DFT results

In experiments on InSe (phase not stated), the formation enthalpy is -118 kJ/mol, or -0.6115 eV/atom (powder, 298.15 K, uncertainty 13 kJ/mol, auxiliary data not documented, oxygen combustion calorimetry). With PET-OMAD-S+D3(BJ) (machine-learned potential), we obtain for β-indium monoselenide (space group P6$_3$/mmc, No. 194) a formation energy of -0.43 eV per atom. When BaZrO3 (Pm-3m) is measured, the volume is 14.73 Å³/atom (diffraction). Calculations on cubic perovskite barium zirconate with PBE yield a volume of 15.1 Å³ per atom. Calculations on ordered In$_{0.5}$Ga$_{0.5}$Se (space group R3m, No. 160) with MACE-MPA-0+D3(BJ) (machine-learned potential) yield a bulk modulus of 34 GPa. Measurements on MnSb (P63/mmc) find a volume of 21.26 Å³/atom (diffraction). With optB88-vdW, we obtain for NiAs-type manganese antimonide a volume of 20.2 Å³ per atom. With PBE, we obtain for monoclinic Cr$_3$Se$_4$ (uniaxial strain ε = -0.8% along [010]) a volume of 19.9 Å³ per atom. Calculations on Cd$_2$AuAg (space group Fm-3m, No. 225) (in the unit cell of Mg$_2$AuAg) with PBE yield a lowest optical phonon at the zone centre (negative if imaginary) of 89.42 cm⁻¹. With PBE, we obtain for LaZn$_3$Si$_2$ (space group P6/mmm, No. 191) (remark: without LO-TO splitting) a highest zone-center phonon of 295 cm⁻¹. With r2SCAN, we obtain for NaLaZr2O6 (space group Pmma) (remark: doubtful) a hole mass (harmonic mean over directions) of 1.184 m_e. With PBEsol, we obtain for RuNiGe$_2$ (space group P4/mmm, No. 123) (strained +3.6% in shear between [110] and [001]) a mean distance to the nearest neighbour of 2.497 Å, a shortest distance from Ge to its first shell of neighbours of 2.472 Å and a longest distance from Ge to its first shell of neighbours of 3.009 Å. Calculations on AsGa$_4$AlN$_6$ (space group P3m1, No. 156) with HSE06@PBE yield a computed smallest direct gap of 1.289 eV. With PBE+rVV10L, we obtain for WMo2S6 (space group Cm) (+3% biaxial strain in the (001) plane) a computed band gap of 0.45 eV. Experiment gives V2O4 (alpha, P21/c) a formation enthalpy of -1427.2 kJ/mol (298 K). Calculations on vanadium dioxide (space group Pnma, No. 62) with PBEsol yield a formation energy of -2.43 eV per atom. Calculations on NbWMo (space group P3m1) (at 2 GPa) with PET-OMat-S (machine-learned potential) yield a volume of 16.5 Å³ per atom. Calculations on NbWCN (space group Pmma, No. 51) (-4.5% (001) biaxial strain) with PBE yield a volume of 9.9 Å³ per atom. With PBEsol, we obtain for Cs$_2$NaAuCl$_6$ (space group I4/mmm, No. 139) (+2.4% biaxial strain in (110), no Poisson relaxation) an electron effective mass of 2.03 electron masses. Calculations on yttrium orthoaluminate (space group R3m, No. 160) with PBEsol yield a computed band gap of 3.82 eV. With PBE, we obtain for ordered SnS$_{0.5}$Se$_{0.5}$ (space group P4/mmm, No. 123) (uniaxial strain ε = -1.6% along [100]) an energy relative to the unstrained cell of 1.259 meV/atom and a uniaxial stress, positive in tension of -0.809 GPa. Calculations on TiV$_2$NbSi$_4$ (space group Pmm2, No. 25) with PET-MAD-S 1.6 (machine-learned potential) yield a volume of 14.2 Å³ per atom. Calculations on Ir$_2$NiCuAl$_8$ (space group C222, No. 21) with SevenNet-0 (machine-learned potential) (remark: without LO-TO splitting) yield a highest zone-center phonon of 310 cm⁻¹. Calculations on MoNbTaSi6 (space group P2) with PET-MAD-S 1.6 (machine-learned potential) yield a bulk modulus of 177 GPa. Calculations on ZnGe$_2$O$_5$ (space group P-1, No. 2) with PBEsol yield an electron effective mass of 0.25 electron masses. With PBE+D3(BJ), we obtain for InSbTe$_3$ (space group R3m, No. 160) (uniaxial strain ε = -1% along [11-20]) (remark: doubtful) a density of states within about 0.2 eV of the Fermi level of 0.176 states/eV per atom. With PBEsol, we obtain for ordered Hf$_{0.5}$Ti$_{0.5}$S$_2$ (space group P-4m2, No. 115) (remark: doubtful: the gap is so narrow that the bands may be inverted) an electron effective mass of 0.10 electron masses. With PBE, we obtain for gold a density of states within about 0.2 eV of the Fermi level of 0.235 states/eV per atom and a mean Fermi velocity of 16.40 10⁵ m/s. Calculations on Ba$_2$BiTaO$_6$ (space group C2/m, No. 12) with SevenNet-l3i5 (machine-learned potential) yield a volume of 16.2 Å³ per atom. Experiment gives PbTe (Fm-3m) a volume of 33.60 Å³/atom (diffraction). Calculations on lead telluride (space group Cmcm, No. 63) with PBEsol yield a volume of 34.0 Å³ per atom. Calculations on PtAu$_2$CoSi$_4$ (space group Pm, No. 6) (in the unit cell of PtPd$_2$CoSi$_4$) with PBE yield a density of states within about 0.2 eV of the Fermi level of 0.363 states/eV per atom. Calculations on HfTaSe$_4$ (space group C2/m, No. 12) with PET-OMat-S (machine-learned potential) (remark: doubtful: it includes the strain energy of another functional's geometry) yield a formation energy of -1.02 eV per atom. Calculations on rock-salt CaSe (space group Fm-3m) with PBE yield a volume of 26.4 Å³ per atom. Calculations on ordered Si$_{0.5}$Sn$_{0.5}$ (space group F-43m, No. 216) with LDA (remark: doubtful: it includes the strain energy of another functional's geometry) yield a formation energy of 0.15 eV per atom. Calculations on ordered Mg$_{0.5}$Zn$_{0.5}$O (space group P3m1, No. 156) (uniaxial strain ε = +1% along [0001]) with rigid-ion Morse (force field) yield a volume of 11.9 Å³ per atom. With PW91, we obtain for titanium nitride a density of states within about 0.2 eV of the Fermi level of 0.429 states/eV per atom and a mean Fermi velocity of 6.936 10⁵ m/s.